Calculated properties

| formula | space group | case | theory | result |
|---|---|---|---|---|
| Ni9Rh2O12 | C2/m | (11-2) surface | r²SCAN+U | ionization potential 5.13 eV |
| NaLaSiO4 | Pnma | - | PBEsol ΔSCF, scaled to measurement | predicted lowest Ce³⁺ 4f → 5d excitation energy 3.50 eV |
| tetragonal Ba3Cu2InO5ScTe2 | I4mm | - | HSE06 | enthalpy of formation -2.09 eV/atom |
| monoclinic F8OV2 | C2/c | - | r²SCAN+U+rVV10 | enthalpy of formation -2.71 eV/atom |
| Mg7Ru2O9 | P-31m | - | the study of doping limits (r²SCAN, against HSE06's band edges) | EF − EV at the p-type doping limit -3.68 eV; n-type doping limit below the CBM 3.47 eV |
| hexagonal C5TaW4 | P63/mmc | - | r2SCAN | enthalpy of formation -0.20 eV/atom |
| Ni5Be4Si2 | Immm | - | LDA | modulus of rigidity 100 GPa; modulus of elasticity 256 GPa |
| monoclinic O8Se2Sr4TiZr2 | Pc | - | the study of doping limits (r²SCAN, against HSE06's band edges) | n-type doping limit below the CBM -0.04 eV |
| orthorhombic CaIrO3 | Cmcm | (1 3 0) surface plane | r2SCAN | Ead (intact H2, r2SCAN) -0.66 eV |
| triclinic In8O21Rb5Sc5 | P1 | - | r²SCANh | cell volume per atom 15.3 Å^3/atom |
| In2SbAs | P41212 | (100) surface | r²SCAN+rVV10 | E_surf 0.41 J m⁻² |
| triclinic As24GaGdGe15P8Zn15 | P1 | - | r2SCAN | crystal density 5.11 g/cm³; energy relative to the most stable decomposition products 41 meV per atom; cohesive energy Ec 3.12 eV/atom |